DFT results

* Hf$_{2}$ZrTiO$_{8}$ [No. 65], neutral missing oxygen atom ($\mathrm{v_{O}}$) (next to 2 Hf and 1 Zr), 24-site supercell, all Δμ = 0 relative to the elemental phases: MACE-MPA-0 (machine-learned potential) defect formation energy 5.92 eV
* AgBiO$_{3}$ [No. 148]: PW91 cell volume per atom 15.4 A^3/atom; vs experiment: volume = 14.81 Å³/atom (diffraction)
* Y$_{2}$TaNbO$_{8}$ [No. 5], neutral missing oxygen atom ($\mathrm{v_{O}}$) (site 4 of 4), 24 atoms/cell: HSE06@PBE computed largest energy gap near the Fermi level 3.478 eV, computed HOMO-LUMO gap 2.020 eV
* monoclinic HfO$_{2}$(0 1 0) slab [No. 14], 5.2 Å thick: PBE (remark: doubtful: it includes the strain energy of another functional's geometry) surface energy γ 2.48 J m-2
* In$_{2}$GaAs$_{2}$Sb [No. 44]: PBE cell volume per atom 29.7 A^3/atom
* ordered Ba$_{0.25}$Sr$_{0.75}$ [No. 225], neutral native barium interstitial ($\mathrm{Ba_{i}}$), 32-site supercell, μ_Ba at the Ba-rich limit: MACE-MPA-0 (machine-learned potential) defect formation energy 1.72 eV
* Zr3N2 [R-3c], (0001) surface, 5.2 Å film: PBEsol work function 4.52 eV
* GdS(1 1 0) slab [No. 225], 9.8 Å thick: r2SCAN (remark: not the ground state) magnetic moment 3.68 Bohr magnetons per atom
* GeSi3 [P2/m]: PBE mean separation ⟨d⟩ between germanium and its 4 closest neighbors 2.426 angstrom
* ordered Ge$_{0.125}$Si$_{0.875}$ [No. 12], neutral missing germanium atom ($\mathrm{v_{Ge}}$), 32-site supercell, μ_Ge at the Ge-rich limit: optB88-vdW (remark: doubtful: it includes the strain energy of another functional's geometry) defect formation energy 3.15 eV
* rutile WO2 [P42/mnm], (001) surface, 6.7 Å film: LDA (remark: doubtful: it includes the strain energy of another functional's geometry) surface energy γ 2.14 J m-2
* PtPdS4 [P2/m], sheet, 1 layer: PBE+D3(BJ) ΔH$_{f}$ -0.25 eV/atom